DFT results

1. ordered Zr0.5Ti0.5Cl3 (#225): DFT-r2SCAN (remark: not the ground state) cell volume per atom 30.3 A^3/atom
2. Ir1 Li1 Se2 (#164): DFT (LDA) cell volume per atom 17.2 A^3/atom
3. ZnMoS4 (P2/c): rVV10 cell volume per atom 21.0 A^3/atom
4. O3 Sb2 (#14), (010)-plane biaxial strain: -1.2%: DFT (LDA) cell volume per atom 15.1 A^3/atom; vs measured: unstrained O3 Sb2 (Fd-3m): volume 17.34 Å³/atom (diffraction)
5. BiSb3Te4Br4 (Cm): rVV10 cell volume per atom 35.3 A^3/atom
6. Mg2STe (P3m1), -1% uniaxial strain along [0001]: DFT-PBEsol cell volume per atom 27.4 A^3/atom
7. Cs2 F6 Pd1 (#164), pressurized to 5 GPa: DFT (LDA) cell volume per atom 14.8 A^3/atom; vs measured: Cs2 F6 Pd1 (Fm-3m) at ambient pressure: volume 20.25 Å³/atom (diffraction)
8. C1 Hf3 N3 Zr1 (#47): DFT-PBEsol cell volume per atom 11.7 A^3/atom
9. As1 Ga1: DFT-HSE06 cell volume per atom 22.9 A^3/atom; vs measured: volume 22.59 Å³/atom (diffraction)
10. C49-TiSi2, (100)-plane biaxial strain: +2%: DFT (LDA) cell volume per atom 14.0 A^3/atom; vs measured: unstrained TiSi2 (Fddd): volume 14.14 Å³/atom (diffraction)
11. CaZnAl4 (F-43m): mBEEF cell volume per atom 19.6 A^3/atom
12. 3R-NbS2 (R3m): r2SCAN+D3(BJ)-ATM cell volume per atom 19.7 A^3/atom
13. CsN3 (R-3m): SG4 cell volume per atom 27.8 A^3/atom
14. Ge4 Si7 Sn1 (#156): vdW-DF3-opt1 cell volume per atom 22.1 A^3/atom
15. Mo3 Nb2 Ta1 (#123): MS-B86bl cell volume per atom 16.5 A^3/atom
16. In1 La1 Te2 (#160): DFT-PBEsol cell volume per atom 35.8 A^3/atom